Task: estimate the SevenNet-l3i5 (machine-learned potential) result for ordered Ba0.5Ca0.5SnO3 (#123).
Answer: bulk modulus K 143 GPa

Q: What does DFT-PBEsol give for B1 Br1 N2 Sr2 (#166) ((0001) biaxial strain, ε = -1%)?
A: The lowest Γ-point phonon frequency excluding acoustic modes (imaginary reported as negative) is 53.41 cm^-1, the average ε∞ is 3.712, the polarization-averaged long-wavelength refractive index is 1.927 and the birefringence n∥ − n⊥ relative to the optic axis is 0.093.

Task: estimate the DFT-PBE result for TiSnS4 (Imma) (-1.5% biaxial strain in the (001) plane).
Answer: maximum distance from Sn to its first-shell neighbors 2.647 Å and ε⊥ (normal to the (001) plane) 1.318 %

Q: What does PET-MAD-S 1.6 (machine-learned potential) give for C1 Ge1 K4 S6 (#189)?
A: The lowest Γ-point phonon frequency excluding acoustic modes (imaginary reported as negative) is 31.35 cm^-1.

Q: What does SevenNet-l3i5+D3(BJ) (machine-learned potential) give for Li1 P1 S3 (#12) (ε_[010] = -1%, uniaxial)?
A: The atomic volume is 19 Å³/atom.
As measured, unstrained Li1 P1 S3 (C2/m) has a volume of 20.67 Å³/atom (diffraction).

Task: estimate the PBE0 result for Al5 Ga1 P6 (#25) (at the lattice parameters of GaAl5As6).
Answer: theoretical minimum direct band gap 3.130 eV

Q: What does DFT-r2SCAN give for CSi3 (C2)?
A: The density ρ is 2.685 g/cm^3, the average distance from each atom to its closest neighbor is 1.927 Å, the unit cell dimension a is 6.738 Å, the unit-cell parameter b is 5.658 Å, the c is 6.838 Å and the β (conventional cell) is 114.0 °.

Task: estimate the MACE-MPA-0 (machine-learned potential) result for Ba2 Si3 (#44).
Answer: ΔEf -0.3 eV per atom

Q: What does optB86b-vdW give for Cd2 Cl6 Zn1 (#12) ((010) biaxial strain, ε = +0.8%) (remark: doubtful)?
A: The hole effective mass mh* harmonically averaged over directions is 1.984 mₑ.

Task: estimate the GFN1-xTB (tight binding) result for Bi2Te3 (R-3m).
Answer: atomic volume 30 Å³/atom
In the lab, Bi2Te3 (R-3m) shows a volume of 33.87 Å³/atom (diffraction).

Task: estimate the GFN1-xTB (tight binding) result for ordered CoGe0.125Si0.875 (#146).
Answer: atomic volume 12 Å³/atom

Task: estimate the PET-OMAD-S (machine-learned potential) result for an atomically thin sheet of S1 Sb1 Sc1 Se1 Te1 (both in-plane lattice constants changed by +1%).
Answer: ΔE vs. the undeformed cell 1.458 meV atom⁻¹ and avg. in-plane σ2D (tension > 0) 0.842 N/m

Q: What does DFT-PBEsol give for Cd1 In2 Se4 (#121) ((001) plane strained biaxially by +2.4%, remaining dimensions unchanged)?
A: The ΔE vs. the undeformed cell is 6.903 meV atom⁻¹ and the direction-averaged in-plane stress σip (positive for tension) is 1.634 GPa.

Task: estimate the WC result for C3 Fe17 Sc2 (#166).
Answer: magnetic moment 1.3 μ_B/atom

Task: estimate the PET-MAD-S 1.6 (machine-learned potential) result for Ta2WGe6 (C222).
Answer: lowest Γ-point phonon frequency excluding acoustic modes (imaginary reported as negative) 105.2 cm^-1

Q: What does DFT-PBE give for BaNiO3-type BaTiS3 (ε_[1-100] = +0.5%, uniaxial)?
A: The unit cell dimension a is 6.831 Å, the c is 5.842 Å, the density ρ is 3.972 g/cm^3, the average distance from each atom to its closest neighbor is 2.628 Å, the distance from sulfur to the closest atom in its first coordination shell is 2.435 Å and the maximum distance from S to its first-shell neighbors is 2.438 Å.
Experiment gives unstrained BaTiS3 (P63/mmc) a = 6.756, c = 5.798 Å (diffraction).